Calculated properties

[MACE-MPA-0 (machine-learned potential)] Ag2ZnSnSeTe3 in Cm: volume = 32 Å³ per atom
[r²SCAN] RuCo2NiAl4 in P4/mmm, (100) biaxial strain, ε = +2.4% (remark: doubtful): volume = 12 Å³ per atom
[SCAN+rVV10] MnPdSeS3 in Cm, uniaxial [010] strain of +1.6%: volume = 19 Å³ per atom
[r²SCAN] Ba5SrLa2In8 in I4/mmm, (100) biaxial strain, ε = +2%: volume = 37 Å³ per atom
[WC] LiLaSe2 in R-3m: volume = 25 Å³ per atom
[r2SCAN+SOC] In7Pb5 in Pmm2, (001) biaxial strain, ε = +2.25%: volume = 29 Å³ per atom
[PET-OMAD-S (machine-learned potential)] ordered Cd0.75Zn0.25Te in C2/m: volume = 26 Å³ per atom
[GGA-PBEsol] Pd6In2SnSb in P-6m2: volume = 18 Å³ per atom
[PET-OMat-S (machine-learned potential)] In6GaP2Sb5 in R3m, pressurized to 3 GPa: volume = 31 Å³ per atom
[SCAN] lanthanum yttriate (LaYO3) in R-3, pressurized to 3 GPa: volume = 16 Å³ per atom
[MACE-MPA-0 (machine-learned potential)] RuPd5 in C2/m: volume = 15 Å³ per atom
[PET-OMAD-S+D3(BJ) (machine-learned potential)] C14H8Se2 in P2_1/c: volume = 11 Å³ per atom; vs lab value: volume 12.07 Å³/atom (298 K, diffraction)
[MS2] Fe3Ge in Fm-3m, uniaxial [111] strain of +0.5%: volume = 12 Å³ per atom; vs lab value: unstrained Fe3Ge (P63/mmc): volume 12.21 Å³/atom (diffraction)
[SevenNet-0+D3(BJ) (machine-learned potential)] SiAs2O7 in P6_3/m: volume = 13 Å³ per atom
[LDA] hexagonal moly disilicide, (10-10) biaxial strain, ε = +1.6%: volume = 13 Å³ per atom; vs lab value: unstrained MoSi2 (I4/mmm): volume 13.42 Å³/atom (diffraction)
[GGA-PBEsol] RuCu3Al3 in R3m: volume = 13 Å³ per atom
[GGA-PBEsol] AlYAu2 in Fm-3m: volume = 19 Å³ per atom
[PET-MAD-S 1.6 (machine-learned potential)] Fr2AgCl6 in Fm-3m: volume = 30 Å³ per atom
[r2SCAN+D3(BJ)] monoclinic tetrathiafulvalene (C6H4S4): volume = 14 Å³ per atom; vs lab value: volume 13.85 Å³/atom (98 K, diffraction)
[r²SCAN] GaSnBi in I4mm, (100) biaxial strain, ε = +1%: volume = 26 Å³ per atom
[r²SCAN] Sr2HfNbSe6 in P4/mmm: volume = 27 Å³ per atom
[r2SCAN+rVV10] Sr3TiSiO7 in I4mm: volume = 12 Å³ per atom
[PET-OMat-S (machine-learned potential)] HfAl8 in I4/mmm: volume = 17 Å³ per atom
[rev-vdW-DF2] sulphur (S) in P2_1/c, pressurized to 2 GPa: volume = 21 Å³ per atom; vs lab value: S (P21/c) at ambient pressure: volume 26.50 Å³/atom (diffraction)
[r²SCAN] Hf8SiC3 in R-3m: volume = 18 Å³ per atom
[LDA] methane (CH4) in I-43m (remark: doubtful: the pseudopotential, basis or grid may have caused an error): volume = 7 Å³ per atom
[r²SCAN] Ni2AgCu2Al5 in C2/m, (010) biaxial strain, ε = -2.4%: volume = 13 Å³ per atom
[rMS-RPBEl] Cr2Mn3Al in P4/mmm: volume = 11 Å³ per atom
[r²SCAN] Au2InPd7Sn2 in Cm, pressurized to 5 GPa: volume = 16 Å³ per atom
[GGA-PBEsol] YPt2Ge2 in P4/nmm, pressurized to 12 GPa: volume = 17 Å³ per atom
[GGA-PBEsol] MgZn4STe4 in I-4m2: volume = 27 Å³ per atom
[r²SCAN] MgCd2Te3 in Cc, uniaxial [010] strain of +0.5%: volume = 35 Å³ per atom